First-principles data

We ran hybrid DFT (HSE06) on SrTiNb2O8 (C2/m) (remark: without LO-TO splitting) and found that its top zone-centre optical mode is 943 cm⁻¹. When AlGaNP (P3m1) (at 3 GPa) is calculated with DFT (r2SCAN) (remark: without LO-TO splitting), the top zone-centre optical mode is 695 cm⁻¹. When Ga12Ru3Fe (Amm2) (+3.6% biaxial strain in the (001) plane, other dimensions held) is calculated with PET-MAD-S 1.6 (machine-learned potential) (remark: without LO-TO splitting), the top zone-centre optical mode is 297 cm⁻¹. When Al3In3Sb2As4 (P3m1) (-3% biaxial strain in the (11-20) plane, other dimensions held) is calculated with DFT (PBEsol) (remark: without LO-TO splitting), the top zone-centre optical mode is 387 cm⁻¹. We ran DFT (PBEsol) on SnGeSi (P3m1) (remark: without LO-TO splitting) and found that its top zone-centre optical mode is 394 cm⁻¹. We ran GAM on Rh3Ir (Pm-3m) (-3% uniaxial strain along [001]) (remark: without LO-TO splitting) and found that its top zone-centre optical mode is 251 cm⁻¹. When GaTaHfC (P-3m1) (+1% biaxial strain in the (11-20) plane, other dimensions held) is calculated with PET-MAD-S 1.6 (machine-learned potential) (remark: without LO-TO splitting), the top zone-centre optical mode is 594 cm⁻¹. When SnMn2 (P4/nmm) is calculated with PET-OMat-S (machine-learned potential) (remark: without LO-TO splitting), the top zone-centre optical mode is 216 cm⁻¹. We ran PET-OMAD-S+D3(BJ) (machine-learned potential) on In2Ga4NP4As (P1) (+0.5% biaxial strain in the (100) plane) (remark: without LO-TO splitting) and found that its top zone-centre optical mode is 540 cm⁻¹. When lutetia (Lu2O3) (Pbcn) is calculated with DFT (PBEsol) (remark: without LO-TO splitting), the top zone-centre optical mode is 586 cm⁻¹. When Lu2O3 (Ia-3) is measured, the highest zone-centre phonon is 612 cm⁻¹ (Raman). We ran DFT (r2SCAN) on Cu2ZnPbSe4 (I-42m) (remark: without LO-TO splitting) and found that its top zone-centre optical mode is 219 cm⁻¹. We ran DFT (PBEsol) on cubic perovskite KTO (+1.5% biaxial strain in the (110) plane) (remark: without LO-TO splitting) and found that its top zone-centre optical mode is 527 cm⁻¹. In the lab, unstrained KTaO3 (cubic perovskite, Pm-3m) shows a highest zone-centre phonon of 838 cm⁻¹ (295 K, infrared reflectance). We ran DFT (r2SCAN) on CuBiSeO (P4/nmm) (remark: without LO-TO splitting) and found that its top zone-centre optical mode is 418 cm⁻¹. We ran DFT (r2SCAN) on monocalcium aluminate (CaAl2O4) (P2_1/m) (+2.4% uniaxial strain along [100], other dimensions held) (remark: without LO-TO splitting) and found that its top zone-centre optical mode is 746 cm⁻¹. When ordered Al0.4Ga0.6N (Imm2) is calculated with DFT (PBEsol) (remark: without LO-TO splitting), the top zone-centre optical mode is 743 cm⁻¹. When CdSrCs2Br6 (Fm-3m) is calculated with PET-MAD-S 1.6 (machine-learned potential) (remark: without LO-TO splitting), the top zone-centre optical mode is 180 cm⁻¹. We ran HSEsol on L12-ordered PtFe3 (remark: without LO-TO splitting) and found that its top zone-centre optical mode is 263 cm⁻¹. When ordered Sc0.5In0.5N (P3m1) (at 4 GPa) is calculated with DFT (r2SCAN) (remark: without LO-TO splitting), the top zone-centre optical mode is 584 cm⁻¹. We ran HSE06+D3(BJ) on TiHfSe2Te2 (P2/m) (+2% uniaxial strain along [010]) (remark: without LO-TO splitting) and found that its top zone-centre optical mode is 269 cm⁻¹. When ordered Sc0.75Al0.25N (Pmmn) is calculated with DFT (r2SCAN) (remark: without LO-TO splitting), the top zone-centre optical mode is 736 cm⁻¹. When LiNa2AsSe4 (I-4) is calculated with DFT (PBEsol) (remark: without LO-TO splitting), the top zone-centre optical mode is 392 cm⁻¹. We ran DFT (r2SCAN) on Al3Ga2Ta (P-4m2) (remark: without LO-TO splitting) and found that its top zone-centre optical mode is 325 cm⁻¹. When beta-cobalt aluminide (+3% biaxial strain in the (111) plane, other dimensions held) is calculated with AM05 (remark: without LO-TO splitting), the top zone-centre optical mode is 340 cm⁻¹. We ran DFT (PBEsol) on CoGa2 (P4/mmm) (remark: without LO-TO splitting) and found that its top zone-centre optical mode is 297 cm⁻¹.